| compound | symmetry | system | functional | remark | result | observed |
|---|---|---|---|---|---|---|
| ordered GaSe0.5S2.5 | P1 | - | r2SCAN+rVV10 | - | hole effective mass in the lightest direction 1.15 m0; maximum eigenvalue of the hole effective-mass tensor 3.70 m0; absolute VBM offset between spin channels 0.00 eV; energy separation between the highest and second-highest valence bands at the VBM k-point 0.20 eV | - |
| CdI2(101) surface | I-42d | - | r2SCAN+rVV10 | - | surface energy σ 0.26 J m⁻² | - |
| GeSb2Te4 | R3m | (10-17) surface | r2SCAN+D4 | may be polar | surface energy σ 0.36 J m⁻² | - |
| Ga2InAs3 | Cc | zinc replacing gallium | the study of a defect (r2SCAN+rVV10, against HSE06's band edges) | - | formation energy of the defect with the Fermi level at mid-gap, under growth conditions that favour it -0.03 eV | - |
| ScAg16B15Se32 | I-4 | - | r2SCANh | - | net magnetization 0.00 Bohr magnetons per atom | - |
| Nb5TiC6 | C2/m | - | LDA | - | atomic volume 10.7 Å³/atom | - |
| TiB(010) surface | Cmcm | - | r2SCAN+rVV10 | - | workfunction 3.50 eV | - |
| ReNb | Cmmm | dilute solid solution of ruthenium | r²SCAN | - | Ru solution energy E_sol 0.33 eV; heat of solution of ruthenium at its solubility limit 1.11 eV; Ru impurity relaxation volume Ω_rel -0.8 Å³ | - |
| chalcopyrite AlCuS2 | I-42d | - | an optimally tuned hybrid (PBE-based) | - | tuned amount of Fock exchange in the short range 26.6 %; spatial spread of the Wannier orbital on which the hybrid functional is tuned 2.94 Å² | - |
| V3Te(310) surface | Pm-3n | - | r²SCAN | - | surface energy σ 1.93 J m⁻² | - |
| zinc-blende LiF | F-43m | - | r²SCAN | - | atomic volume 9.9 Å³/atom | LiF (Fm-3m): volume = 8.17 Å³/atom (diffraction) |
| IrAc6O12 | R-3 | - | r2SCAN+rVV10 | - | atomic volume 17.4 Å³/atom | - |
| Ni6SiB2 | Immm | magnesium interstitial defect | r²SCAN | - | single-Mg insertion potential -1.61 V; relaxation volume of one Mg interstitial 20.3 Å³; total magnetic moment of the cell with one extra Mg atom relative to the pristine cell 0.00 Bohr magnetons | - |
| Ga5Mn2(110) surface | P4/mbm | - | r²SCAN | - | surface energy σ 1.08 J m⁻² | - |
| ZrNbC2 | R-3m | - | GGA-PBEsol | - | mass density 7.33 g/cm3; decomposition energy ΔE_d (compound minus competing phases) -3 meV atom⁻¹; Fermi-level density of states 0.31 per eV per atom | - |
| IrMoTa2 | Fm-3m | - | r²SCAN | - | E_f -0.45 eV/atom | - |